DFT results

Task: estimate the r²SCAN result for CsNbTe<sub>4</sub>Tl<sub>2</sub> in I-42m.
Answer: average high-frequency dielectric constant 6.957 and static refractive index n(0) averaged over directions 2.638

Task: estimate the GGA-PBEsol result for ZnCN2 in R-3m.
Answer: Hill shear modulus 32.45 GPa, polycrystalline Young's modulus (Hill) 89.54 GPa, elastic stiffness c11 157.8 GPa, elastic stiffness c12 70.89 GPa and elastic stiffness c13 86.83 GPa

Task: estimate the WC result for AuC<sub>2</sub>Rb in P4<sub>2</sub>/mmc.
Answer: formation enthalpy 0.34 eV per atom

Task: estimate the GGA-PBEsol result for Cd<sub>4</sub>SeTe<sub>5</sub>Zn<sub>2</sub> in P3m1.
Answer: average volume per atom 31.0 Å^3/atom

Q: What does r²SCAN give for β-Ga2Se3 in Cc?
A: The average volume per atom is 25.3 Å^3/atom.
As measured, Ga2Se3 (Cc) has a volume of 24.56 Å³/atom (diffraction).

Q: What does vdW-DF3-opt1 give for CGeSi3 in R3m (remark: doubtful: it includes the strain energy of another functional's geometry)?
A: The formation enthalpy is 0.35 eV per atom.

Q: What does r²SCAN give for GeKSb in P6<sub>3</sub>mc?
A: The average volume per atom is 32.1 Å^3/atom.

Task: estimate the r²SCAN+D4 result for Ba2Zn2OSe2F2 in I4/mmm.
Answer: lowest zone-centre optic mode frequency (negative when imaginary) 38.39 cm⁻¹, average high-frequency dielectric constant 4.834, static refractive index n(0) averaged over directions 2.199 and birefringence Δn (n<sub>e</sub> − n<sub>o</sub>) -0.218

Q: What does HSE give for InS in Pnnm (+0.8% biaxial strain in the (001) plane) (remark: doubtful: the result may owe much to the strain of another method's geometry)?
A: The calculated electronic band gap is 2.23 eV.
Measurements on unstrained InS (β, orthorhombic, Pnnm) find a band gap of 2.07 eV (indirect).

Q: What does r²SCAN give for LaNbO4 in I41/a (+3% uniaxial strain along [001]) (remark: without LO-TO splitting)?
A: The maximum zone-center phonon frequency (no LO-TO splitting) is 809 cm⁻¹.
When unstrained LaNbO4 (monoclinic fergusonite, C2/c) is measured, the highest zone-centre phonon is 803.4 cm⁻¹ (powder, 300 K, Raman spectroscopy).

Task: estimate the r²SCAN result for S<sub>2</sub>SeY<sub>2</sub> in C2/m.
Answer: average volume per atom 26.9 Å^3/atom

Task: estimate the r²SCAN result for ordered Ta<sub>2</sub>Mo<sub>0.5</sub>W<sub>0.5</sub> in Cmmm.
Answer: theoretical density 16.17 g/cc, mean NN distance 2.734 Å, lattice constant a 4.697 Å, cell length b 13.54 Å, unit cell dimension c 3.240 Å and Ta–neighbour distance averaged over the 8 closest atoms 2.827 Å

Task: estimate the GGA-PBEsol result for Ag<sub>2</sub>CaGe in R-3m.
Answer: bulk modulus K 43 GPa

Task: estimate the r²SCAN result for CrNTi in P4/nmm.
Answer: average volume per atom 10.3 Å^3/atom

Q: What does HISS give for Cl<sub>6</sub>LuRb<sub>3</sub> in R-3?
A: The calculated electronic band gap is 7.12 eV.

Task: estimate the MACE-MPA-0 (machine-learned potential) result for eta-AuSn4 in Ccce (+1.6% biaxial strain in the (001) plane) (remark: without LO-TO splitting).
Answer: maximum zone-center phonon frequency (no LO-TO splitting) 116 cm⁻¹

Task: estimate the r²SCAN result for MnPt in Pmma.
Answer: density of states N(E) averaged over approximately E<sub>F</sub> ± 0.4 eV 0.378 states/eV per atom and maximum local spin moment 4.099 Bohr magnetons
In the lab, MnPt (P4/mmm) shows an ordered moment of 4.3 μB (for Mn, at room temperature).

Task: estimate the r²SCAN result for LaNaS<sub>2</sub> in R-3m.
Answer: calculated electronic band gap 2.92 eV

Q: What does PET-OMAD-S (machine-learned potential) give for GeMgZn in F-43m?
A: The average volume per atom is 18.4 Å^3/atom.

Q: What does SCAN+rVV10 give for Cu<sub>2</sub>Ni<sub>2</sub>PdSc in Imm2?
A: The average volume per atom is 12.7 Å^3/atom.

Task: estimate the LDA result for InTa<sub>3</sub> in P4/mmm (remark: without LO-TO splitting).
Answer: maximum zone-center phonon frequency (no LO-TO splitting) 188 cm⁻¹

Q: What does HSE give for LaPd<sub>2</sub>Sr in P4/mmm (remark: doubtful)?
A: The average electron speed at the Fermi level is 4.302 10⁵ m/s.

Task: estimate the HSE result for InGaPSb in P2221 (on the lattice of InGaPAs).
Answer: calculated direct band gap 0.761 eV

Task: estimate the r²SCAN result for Cs<sub>2</sub>I<sub>4</sub>Se in I4/mmm (-2.4% biaxial strain in the (001) plane).
Answer: total (electronic + ionic) dielectric constant 6.9